Calculated properties

| Formula | Symmetry | Case | Functional | Remark | Result | experiment |
|---|---|---|---|---|---|---|
| CaGe2O5 | P-1, triclinic | (100) biaxial strain, ε = +1% | DFT-PBEsol | without LO-TO splitting | highest zone-center phonon 823 cm-1 | - |
| Mg2AgAlSe4 | I-42m, tetragonal | under biaxial strain of +2.4% in the (001) plane, other dimensions fixed | DFT-r2SCAN | - | static dielectric constant 8 | - |
| RaSrBiAsO6 | R3, rhombohedral | - | PET-MAD-S 1.6 (machine-learned potential) | - | bulk modulus 132 GPa | - |
| Sr2MgCu | P4mm, tetragonal | - | DFT-HSE06 | - | density of states within about 0.2 eV of the Fermi level 0.340 states/eV per atom; mean Fermi velocity 5.759 10⁵ m/s; shear modulus (Hill average) 12.91 GPa; Young's modulus (Hill average) 32.39 GPa; elastic constant C11 40.50 GPa; elastic constant C12 9.67 GPa | - |
| Gd2Rh6BC | Fm-3m, cubic | - | MACE-MPA-0 (machine-learned potential) | - | volume 15 Å³/atom | - |
| LaPdPb2Si | I4mm | - | DFT-PBEsol | - | elastic constant C33 102.9 GPa; elastic constant C44 29.25 GPa; Poisson's ratio (Hill average) 0.349; longitudinal speed of sound in a polycrystal 3.430 km/s; transverse speed of sound in a polycrystal 1.653 km/s; elastic Debye temperature 191.7 K | - |
| ordered BaIn0.5Al1.5 | Cm, monoclinic | - | PET-OMat-S (machine-learned potential) | - | shear modulus (Hill average) 27.25 GPa; Young's modulus (Hill average) 64.77 GPa; Poisson's ratio (Hill average) 0.189; longitudinal speed of sound in a polycrystal 3.978 km/s; transverse speed of sound in a polycrystal 2.465 km/s; elastic Debye temperature 263.3 K | - |
| ZrSnSe2Te2 | C2/m | - | MS0 | - | density of states within about 0.2 eV of the Fermi level 0.357 states/eV per atom | - |
| Ca3TaN3 | Cmcm, orthorhombic | - | PET-OMat-S (machine-learned potential) | - | volume 17 Å³/atom | - |
| Ar | Pm-3n | at 6 GPa | vdW-DF2 | doubtful: the pseudopotential, basis or grid may have caused an error; without LO-TO splitting | highest zone-center phonon 253 cm-1 | - |
| Ta2ZnAl | Amm2, orthorhombic | (001) biaxial strain, ε = +2% | BEEF-vdW | - | volume 17 Å³/atom | - |
| Ca2AlCoO5 | P1, triclinic | - | v2-sregTM | not the ground state | largest spin moment on one atom 2.873 μB | - |
| CuNiGaAl | P4mm, tetragonal | - | DFT-PBEsol | without LO-TO splitting | highest zone-center phonon 317 cm-1 | - |
| Mg3TiRh4 | R-3m | - | DFT-PBEsol | - | volume 14 Å³/atom | - |
| TiVGe | P-62m, hexagonal | - | TPSS | - | density of states within about 0.2 eV of the Fermi level 0.942 states/eV per atom; spin polarisation near the Fermi level 46.00 %; largest spin moment on one atom 0.814 μB | - |
| indium arsenide | P4_2/mnm, tetragonal | - | DFT-PBEsol | without LO-TO splitting | highest zone-center phonon 231 cm-1 | InAs (zinc blende, F-43m): highest zone-centre phonon 217.3 cm⁻¹ (300 K, Raman) |
| Sr2PtZnN | P4/mmm, tetragonal | - | DFT-r2SCAN | - | formation energy -0.5 eV/atom | - |
| La2AuZnAg2 | Cm | - | DFT-HSE06 | - | calculated band gap 0.0 eV | - |
| CaRh2GaSi | I4mm, tetragonal | under an applied pressure of 10 GPa | OFR2 | - | density of states within about 0.2 eV of the Fermi level 0.404 states/eV per atom | - |
| In4Al3P6As | Cm | on the lattice of In4Al3P6Sb | TASK | - | calculated band gap 2.5 eV | - |
| VTi2Se6 | R-3, rhombohedral | - | r2SCAN+D3(BJ)-ATM | - | volume 21 Å³/atom | - |
| SrCaAlTaO6 | F-43m, cubic | - | DFT-PBEsol | - | bulk modulus 185 GPa | - |
| CaMg2S3 | Immm, orthorhombic | - | DFT-r2SCAN | without LO-TO splitting | highest zone-center phonon 334 cm-1 | - |
| TiRu2IrAl2 | Cmmm, orthorhombic | - | WC | - | density of states within about 0.2 eV of the Fermi level 0.405 states/eV per atom | - |
| Cu6AuAl | P-6m2, hexagonal | - | PET-OMAD-S (machine-learned potential) | - | volume 12 Å³/atom | - |
| TiSnPtS6 | R3, rhombohedral | (0001) biaxial strain, ε = -2.4% | SevenNet-0+D3(BJ) (machine-learned potential) | doubtful: it relaxed to a cell whose proportions differ from the given one's by over 8%; without LO-TO splitting | highest zone-center phonon 340 cm-1 | - |
| Y6ZnGeN8 | P-42m, tetragonal | - | DFT-r2SCAN | - | formation energy -1.2 eV/atom | - |
| GaAl2N3 | C222, orthorhombic | - | DFT-r2SCAN | without LO-TO splitting | highest zone-center phonon 788 cm-1 | - |
| PdTeO3 | P2_1/m, monoclinic | - | r2SCAN+rVV10 | - | formation energy -0.8 eV/atom | - |
| ordered Mg0.25Cd0.75Te0.5S0.5 | Fmm2, orthorhombic | - | DFT-PBEsol | - | volume 29 Å³/atom | - |
| GaAlNP | R3m, rhombohedral | (0001) biaxial strain, ε = +1% | DFT-PBEsol | - | volume 16 Å³/atom | - |
| CdZn2SSe2 | I-4m2, tetragonal | - | DFT-PBEsol | doubtful | static dielectric constant 11 | - |